{"formula": "K7NbAs4", "sg": "Pmn21", "case": "neutral K vacancy (3-fold site), 24-atom cell", "xc": "PBEsol", "net spin magnetic moment per cell [μB]": 1, "maximum site-projected spin moment [μB]": 0.119}
{"formula": "Zr4Hf2Sc", "sg": "R-3m, No. 166", "xc": "PBEsol", "lowest zone-centre optic mode frequency (negative when imaginary) [cm-1]": 28.85}
{"formula": "Sn2NbS6", "sg": "C2/m, No. 12", "xc": "r2SCAN+D3(BJ)", "formation enthalpy [eV per atom]": -0.8}
{"formula": "CaF2-type cobalt disilicide", "case": "Cd_Co, 1 in 16", "xc": "BEEF-vdW", "DOS within ~0.4 eV of EF [states/eV per atom]": 0.338}
{"formula": "GaIn3TeSe3", "sg": "Pmn21, No. 31", "case": "neutral Se_Ga, 32-atom cell", "xc": "LDA", "net spin magnetic moment per cell [μB]": 1, "maximum site-projected spin moment [μB]": 0.583}
{"formula": "L12 Cu3Au", "case": "Ru_Cu, 1 in 24", "xc": "r2SCAN", "DOS within ~0.4 eV of EF [states/eV per atom]": 0.346}
{"formula": "SiC", "sg": "P3m1", "case": "B substituting for C (site 5 of 5), 1 in 20", "xc": "r2SCAN+D3(BJ)-ATM", "remark": "doubtful: it includes the strain energy of another functional's geometry", "substitutional energy [eV]": 2.4}
{"formula": "NpAl3", "sg": "Pm-3m", "case": "Zr substituting for Np, 1 in 8", "xc": "PBEsol", "remark": "not the ground state", "DOS within ~0.4 eV of EF [states/eV per atom]": 1.455, "spin polarisation of the electronic states near the Fermi level [%]": 65.52, "net spin magnetic moment per cell [μB]": 27.29, "maximum site-projected spin moment [μB]": 3.362}
{"formula": "Al4Cr3MnB4", "sg": "Cm, No. 8", "xc": "TM", "remark": "doubtful: it includes the strain energy of another functional's geometry", "ΔE_mix vs. Cmmm MnAlB and Cmmm CrAlB [meV per atom]": 1.542}
{"formula": "HfIr6Si4", "sg": "P-6m2", "case": "neutral Si vacancy (6-fold site), 33-atom cell", "xc": "LDA", "DOS within ~0.4 eV of EF [states/eV per atom]": 0.395}
{"formula": "CaSrBa2", "sg": "P4mm, No. 99", "case": "neutral Ba_i, 32-atom cell", "xc": "HSE06", "DOS within ~0.4 eV of EF [states/eV per atom]": 1.098}
{"formula": "NiMg(10-10)", "sg": "P63/mmc, No. 194", "case": "8.6 Å film", "xc": "LDA", "DOS within ~0.2 eV of EF [states/eV per atom]": 0.673}
{"formula": "CdFe4Ta", "sg": "F-43m, No. 216", "xc": "PBEsol+DMFT", "maximum dynamically screened moment of a d shell in the paramagnetic state [μB]": 0.986, "largest instantaneous d-shell moment m_inst [μB]": 1.990, "mass enhancement m*/m": 2.416}
{"formula": "Co4LaCa", "sg": "F-43m, No. 216", "case": "neutral V_Ca, 24-atom cell", "xc": "PBEsol", "DOS within ~0.4 eV of EF [states/eV per atom]": 1.395, "spin polarisation of the electronic states near the Fermi level [%]": -58.66, "net spin magnetic moment per cell [μB]": 15.5, "maximum site-projected spin moment [μB]": 1.460}
{"formula": "TiNb2Ge", "sg": "Cmcm", "xc": "HSE12s", "V/N [Å³/atom]": 16}
{"formula": "Y4CoIrPd", "sg": "P2/m", "xc": "LDA", "remark": "doubtful: it includes the strain energy of another functional's geometry", "ΔE_mix vs. R-3m Y4Ir2Pd and R-3m Y4Co2Pd [meV per atom]": 4.449}
{"formula": "CuIr3", "sg": "P4/mmm, No. 123", "xc": "SevenNet-0 (machine-learned potential)", "VRH shear modulus G [GPa]": 54.61, "polycrystalline Young's modulus (Hill) [GPa]": 153.9, "elastic constant C11 [GPa]": 447.1, "elastic constant C12 [GPa]": 248.9, "elastic constant C13 [GPa]": 242.0, "elastic constant C33 [GPa]": 287.1}
{"formula": "Ge2SSe", "sg": "P3m1, No. 156", "xc": "HISS", "computed largest energy gap near the Fermi level [eV]": 0.552, "computed E_LUMO − E_HOMO [eV]": 0.552, "experimental value": "Ge2SSe (alloy, Pnma): band gap 1.38 eV (polarised absorption and photoreflectance)"}
{"formula": "AgAu3Sc2", "case": "(110)-oriented film, about 12 Å thick", "xc": "SG4", "work function [eV]": 4.1}
{"formula": "Sn5Si3C4Ge4", "sg": "Cm, No. 8", "xc": "r2SCAN", "formation enthalpy [eV per atom]": 0.4}
{"formula": "Ga2Ti2Hf(100)", "sg": "P4/mbm, No. 127", "case": "14.4 Å film", "xc": "WC", "work function [eV]": 4.0}
{"formula": "Ni6Ru8IrCu", "sg": "C2/m, No. 12", "xc": "r2SCAN+rVV10", "DOS within ~0.4 eV of EF [states/eV per atom]": 1.244, "ΔE_mix vs. P2/m CuRu4Ni3 and P2/m IrRu4Ni3 [meV per atom]": 3.322}
{"formula": "WUN4", "sg": "P4/mmm, No. 123", "xc": "PBEsol+SOC", "DOS within ~0.4 eV of EF [states/eV per atom]": 0.441}
{"formula": "Hf2IrSi2", "sg": "P4/mbm", "case": "(100) surface, 6.2 Å film", "xc": "LDA", "remark": "doubtful: it includes the strain energy of another functional's geometry", "surface formation energy [J/m2]": 2.5}